Task: estimate the DFT-PBE result for SnGe2S3 [C2/m] (remark: doubtful: the gap is so narrow that the bands may be crossed or inverted).
Answer: theoretical E_g^dir 0.042 eV

Task: estimate the DFT-PBE result for LaAl2Ge2 [P-3m1] (+1.5% biaxial strain in the (0001) plane, other dimensions held) (remark: without LO-TO splitting).
Answer: maximum zone-center phonon frequency (no LO-TO splitting) 261 cm⁻¹

Q: What does DFT-PBEsol give for tetragonal BaMnPAs [No. 139] (+1.6% isotropic strain within the (110) plane)?
A: The largest local magnetic moment (spin contribution) is 2.903 μB and the average of the two in-plane principal stresses (tension taken as positive) is 2.027 GPa.

Task: estimate the DFT (LDA) result for ferroelectric lithium tantalate (remark: without LO-TO splitting).
Answer: maximum zone-center phonon frequency (no LO-TO splitting) 925 cm⁻¹

Q: What does DFT-PBEsol give for CdZn3 [Pmm2]?
A: The DOS within ~0.2 eV of E_F is 0.269 states/eV per atom and the average electron speed at the Fermi level is 10.98 10⁵ m/s.

Task: estimate the PBE+D3(BJ) result for triclinic ordered BeI1.25Br0.75 [No. 1] (-1.5% isotropic strain within the (001) plane) (remark: doubtful).
Answer: m_h* (harmonic average over directions) 2.414 m_e

Q: What does DFT-PBEsol give for SnGeO4 [Cmmm]?
A: The cell parameter a is 6.456 angstrom, the lattice constant b is 6.560 angstrom, the lattice parameter c is 3.054 angstrom, the ρ_calc is 6.557 g/cm3, the average nearest-neighbor distance ⟨d_NN⟩ is 1.932 angstrom and the shortest center-to-vertex distance in the Ge coordination polyhedron is 1.891 angstrom.

Task: estimate the DFT-PBE result for tetragonal ZrAg2 [No. 139].
Answer: lowest optical-branch frequency at the BZ center (negative for an imaginary mode) 130.9 cm⁻¹

Task: estimate the revPBE result for orthorhombic NiCdIn8 [No. 21].
Answer: DOS within ~0.2 eV of E_F 0.455 states/eV per atom

Q: What does SevenNet-0+D3(BJ) (machine-learned potential) give for monoclinic copper diselenite (CuSe2O5) [No. 15] (+0.75% isotropic strain within the (010) plane) (remark: not the ground state)?
A: The strain energy is 0.154 meV atom⁻¹ and the average of the two in-plane principal stresses (tension taken as positive) is 0.240 GPa.

Task: estimate the DFT-r2SCAN result for ZrSi2O6 [C222].
Answer: average volume per atom 17.0 A^3/atom

Task: estimate the PET-OMAD-S (machine-learned potential) result for TiNbN2 [P-6m2].
Answer: elastic stiffness constant C44 120.3 GPa

Task: estimate the PBE+D3(BJ) result for In2S2Se [P-3m1].
Answer: average volume per atom 26.9 A^3/atom

Task: estimate the DFT (LDA) result for HfTa3C2As2 [P3m1].
Answer: DOS within ~0.2 eV of E_F 0.812 states/eV per atom

Q: What does LDA (VWN) give for InSbSe2Te [R3m] (remark: doubtful: the gap is so narrow that the bands may be inverted)?
A: The average electron effective mass is 0.19 m_e.

Q: What does PBE+D3(BJ) give for orthorhombic selenium (Se) [No. 55] (remark: doubtful)?
A: The average electron speed at the Fermi level is 11.68 10⁵ m/s.

Q: What does PET-OMAD-S (machine-learned potential) give for trigonal ordered Si0.5Ge0.5 [No. 156] (remark: without LO-TO splitting)?
A: The maximum zone-center phonon frequency (no LO-TO splitting) is 473 cm⁻¹.
When Si0.5Ge0.5 (diamond-type random alloy, Fd-3m) is measured, the highest zone-centre phonon is 490 cm⁻¹ (film, 300 K, Raman scattering).

Task: estimate the RPBE result for orthorhombic RuCoNi2Al5 [No. 25].
Answer: DOS within ~0.2 eV of E_F 0.712 states/eV per atom, DOS spin polarization near E_F -16.66 % and largest local magnetic moment (spin contribution) 1.078 μB

Task: estimate the WC result for hexagonal Co2Al5 [No. 194] (+2.4% isotropic strain within the (0001) plane).
Answer: DOS within ~0.4 eV of E_F 0.303 states/eV per atom

Q: What does DFT (LDA) give for alpha-germanium telluride [No. 160]?
A: The G_Hill is 35.57 GPa, the polycrystalline Young's modulus (Hill) is 85.41 GPa, the elastic stiffness constant C11 is 112.0 GPa, the elastic stiffness constant C12 is 20.02 GPa and the elastic stiffness constant C13 is 28.24 GPa.
In the lab, it shows a shear modulus of 23.4 GPa (ultrasonic pulse-echo time of flight) and a Young's modulus of 58.5 GPa (rhombohedral, ceramic, 300 K, derived from ultrasonic sound velocities).

Q: What does HSE06@PBE give for tetragonal ordered Hf0.25Zr0.75O2 [No. 115] (+2.4% uniaxial strain parallel to [110])?
A: The theoretical band-gap energy is 5.94 eV.

Q: What does DFT (LDA) give for rhombohedral Sb2Se2Te [No. 166]?
A: The average volume per atom is 27.0 A^3/atom.
Experimentally, Sb2Se2Te (R3m) has a volume of 28.79 Å³/atom (diffraction).

Task: estimate the optB88-vdW result for Hf2TaC3 [C2/m].
Answer: theoretical band-gap energy 0.00 eV

Q: What does DFT-PBEsol give for LuMg3 [Pm-3m]?
A: The average volume per atom is 23.9 A^3/atom.